| crystal | space group | case | theory | remark | result | expt. |
|---|---|---|---|---|---|---|
| orthorhombic ordered ZrTe₀.₅Se₀.₅ | Pmc2₁ | (1,1) superlattice | DFT (PBEsol) | - | volume 21.9 Å3/atom | - |
| tetragonal ordered Mg₀.₅Zn₀.₅Se | P4̄2₁m | (2,2) superlattice | DFT (PBEsol) | - | E_f -0.89 eV atom⁻¹ | - |
| SnSeS | I212121 | 1 + 1 superlattice | DFT (PBEsol) | doubtful: it relaxed to a cell whose proportions differ from the given one's by over 8% | theoretical electronic band gap 1.32 eV | SnSeS (alloy, P-3m1): band gap 1.59 eV (nanostructure, diffuse reflectance) |
| cubic MoCr₂ intermetallic | Fd3̄m | - | r2SCAN meta-GGA | - | volume 12.9 Å3/atom | - |